Within r²SCAN+SOC, tin-site lead (Pb_Sn) in Mg4Au2Sn (space group R-3m, rhombohedral) (1 of 4 replaced) is found to have a substitution energy of 0.12 eV.
Fe substituting for Sn in Sn2TiO4 (space group P42/mbc) (1 in 8) was studied in r²SCAN+rVV10, where its net spin moment of the cell equals 4 μB and its largest spin moment on one atom equals 3.334 μB.
Within r²SCAN+rVV10, Zr substituting for Sn in Ti3Sn (space group Pm-3m) (1 in 8) is found to have a substitution energy of 1.67 eV.
Neutral nitrogen on the carbon site (N_C) (next to 6 Ta) in Ta4WC2N3 (space group P3m1, trigonal) (40-atom supercell, referenced to the pure elements) was studied in DFT-r2SCAN, where its defect formation energy equals -2.02 eV.
Nb substituting for W in WMo2VTe8 (space group P-6m2) (1 in 4) was studied in MACE-MPA-0 (machine-learned potential) (remark: doubtful: it includes the strain energy of another functional's geometry), where its substitution energy equals -0.94 eV.
ZrTi2Ni4Ge4 (space group Imm2, orthorhombic) was studied in DFT-r2SCAN, where its density equals 7.591 g/cm³, its mean distance to the nearest neighbour equals 2.434 Å, its lattice constant a equals 3.846 Å, its lattice constant b equals 6.421 Å, its lattice constant c equals 12.62 Å and its mean distance from Zr to its 6 nearest neighbours equals 2.804 Å.
BiInO3 (space group Pnma, orthorhombic) was studied in DFT-PBEsol, where its volume equals 13.6 Å³/atom. Experimentally, it has a volume of 13.99 Å³/atom (diffraction).
Within r²SCAN+D3(BJ), a sheet of Sc2S3 (space group P-3m1, trigonal) (2 layers thick) is found to have a theoretical band gap of 2.13 eV. Experiment gives bulk Sc2S3 (Fddd) a band gap of 2.8 eV.